## CuAlTe2 (I-42d), -1.2% uniaxial strain along [110]
PBE results
cell volume per atom: 28 Å³ per atom

## InScAlN3 (#156)
r²SCAN results
CBM effective mass: 0.57 mₑ

## Ga2AlP2As (#119)
GFN1-xTB (tight binding) results
lowest zone-centre optic mode frequency (negative when imaginary): 72.09 cm-1

## SnSiGe2 (Pmm2), -1% biaxial strain in the (010) plane
r²SCAN results
distance from tin to the furthest atom in its first coordination sphere: 2.594 angstrom
lattice strain Δd/d_0 of the (010) planes: 0.514 %

## MnCoNi2 (#47), -2.4% biaxial strain in the (001) plane, other dimensions held
PBEsol results
remark: not the ground state; doubtful
shortest center-to-vertex distance in the Ni coordination polyhedron: 2.410 angstrom

## Lu2Sc2Si3 (P-6m2)
PBE results
electronic density of states near the Fermi level (within about 0.2 eV): 0.753 states/eV per atom

## SrZrN2 (#166)
rev-vdW-DF2 results
elastic constant C33: 331.6 GPa
elastic constant C44: 103.2 GPa
ν_H: 0.205
polycrystalline longitudinal sound velocity: 7.217 km s⁻¹
isotropic aggregate V_S: 4.394 km s⁻¹
Debye characteristic temperature from elastic data: 589.6 K

## 2H-silicon carbide (#186), +1.5% biaxial strain in the (0001) plane, other dimensions held
r²SCAN results
CBM effective mass: 0.35 mₑ
measured: unstrained SiC (alpha, wurtzite, P63mc): electron mass 0.6 m_e (300 K)

## PtNiAl3 (#156), -1.5% biaxial strain in the (11-20) plane
PET-OMat-S (machine-learned potential) results
cell volume per atom: 15 Å³ per atom

## NbMoReWS8 (#25)
r2SCAN+rVV10 results
electronic density of states near the Fermi level (within about 0.4 eV): 0.331 states/eV per atom

## SnP (P-3m1)
PBEsol results
a: 4.106 angstrom
unit cell dimension c: 6.780 angstrom
mass density: 5.022 g/cm^3
mean nearest-neighbour distance: 2.418 angstrom
minimum distance from Sn to any other atom: 2.657 angstrom
measured: a = 4.392, c = 6.04 Å (hexagonal); SnP (hexagonal): density 4.98 g/cm³ (298 K)

## alpha-tin (#227)
GFN1-xTB (tight binding) results
cell volume per atom: 34 Å³ per atom
measured: volume 34.19 Å³/atom (diffraction)

## InBN2 (#39)
rev-vdW-DF2 results
computed bandgap energy: 0.9 eV

## MgNiZn (Imma)
PBEsol results
a: 4.914 angstrom
unit-cell parameter b: 5.068 angstrom
unit cell dimension c: 6.773 angstrom
mass density: 5.842 g/cm^3
mean nearest-neighbour distance: 2.559 angstrom

## HgZnSSe (#123)
PBE results
electronic density of states near the Fermi level (within about 0.2 eV): 0.297 states/eV per atom
mean carrier speed at the Fermi energy: 6.386 10⁵ m/s

## Nb5Si3 (P63/mcm), at 6 GPa
PBE results
(V − V_0)/V_0: -2.983 %

## PbGeO2 (Cm)
GLLB-SC results
CBM effective mass: 0.55 mₑ

## thortveitite (scandium disilicate) (#12), +3% biaxial strain in the (001) plane
PBEsol results
remark: doubtful: the differences between the cells may be largely numerical noise or rounding
m_h* (harmonic average over directions): 1.998 mₑ

## beryllium selenide (#136)
PBEsol results
computed smallest direct gap: 3.284 eV
measured: BeSe (zincblende, F-43m): smallest direct gap 5.5 eV (direct gap at zone centre)

## Nb3Mo3Co7 (#160), +2% uniaxial strain along [0001]
r²SCAN results
electronic density of states near the Fermi level (within about 0.4 eV): 1.159 states/eV per atom
strain energy: 6.277 meV atom⁻¹
σ_uniaxial (tensile > 0): 7.655 GPa

## Li2SrSnS4 (#121), +1.2% uniaxial strain along [100]
PBEsol results
cell volume per atom: 22 Å³ per atom
measured: unstrained Li2SrSnS4 (I-42m): volume 21.94 Å³/atom (296 K, diffraction)

## In5AlN4As2 (Cm)
PBEsol results
computed bandgap energy: 0.0 eV

## ScGa4Al3N8 (#6)
r²SCAN results
cell volume per atom: 11 Å³ per atom

## TaCu5 (P6322)
PET-MAD-S 1.6 (machine-learned potential) results
cell volume per atom: 13 Å³ per atom